Simulation summary

- L12 Fe3Ga (space group Pm-3m), -2.4% uniaxial strain along [001], other dimensions held: DFT (LDA) magnetic moment 1.57 μB per atom
- cubic intermetallic MnGa4 (space group Im-3m, #229), +3% uniaxial deformation along [111], cell otherwise fixed: DFT-PBE (remark: doubtful) average DOS within approximately ±0.4 eV of the Fermi level 0.354 states/eV per atom
- orthorhombic intermetallic MnCoPdNi (space group Pmmm, #47), (001)-plane biaxial strain: -0.5%: DFT (LDA) average DOS within approximately ±0.2 eV of the Fermi level 1.446 states/eV per atom, spin polarization near the Fermi level 4.45 %, maximum atom-resolved spin moment 2.848 Bohr magnetons
- c-hafnium oxide: DFT (LDA) E_f -3.85 eV atom⁻¹ [experiment: HfO2 (phase not stated): formation enthalpy -1113 kJ/mol (298 K)]
- hexagonal intermetallic LaPd2Ga3 (space group P6/mmm, #191): CHGNet 0.3.0 (machine-learned potential) mean atomic volume 18.9 Å³ per atom [experiment: volume 18.29 Å³/atom (diffraction)]
- rock-salt NaBr (space group Fm-3m), +1% uniaxial strain along [001]: DFT-PBE total (electronic + ionic) dielectric constant 7.1 [experiment: unstrained NaBr (NaCl structure, Fm-3m): static permittivity 6.29 (300 K, 500 Hz to 20 MHz)]
- L10 PtNi (space group P4/mmm), at 16 GPa: AM05 mean atomic volume 12.0 Å³ per atom
- rhombohedral ordered Ga0.5Al1.5O3 (space group R3, #146): DFT (LDA) theoretical electronic band gap 4.72 eV [experiment: Ga0.5Al1.5O3 (alloy, R-3c): band gap 7.88 eV (film, XPS energy-loss onset)]
- trigonal intermetallic FeCoPd (space group P3m1, #156): EAM (force field) lowest zone-center optical phonon frequency (negative if imaginary) 87.37 cm^-1
- monoclinic intermetallic PdAg3Au2Sn2 (space group Pm, #6): PET-OMat-S (machine-learned potential) E_f -0.14 eV atom⁻¹
- monoclinic Nb3IrSi4 (niobium iridium silicide) (space group Pm, #6): DFT-PBEsol mean atomic volume 14.8 Å³ per atom
- VReSe2S2, sheet, -1% uniaxial strain in its plane, at right angles to a shortest lattice vector: DFT-r2SCAN (remark: doubtful) electron affinity 4.36 eV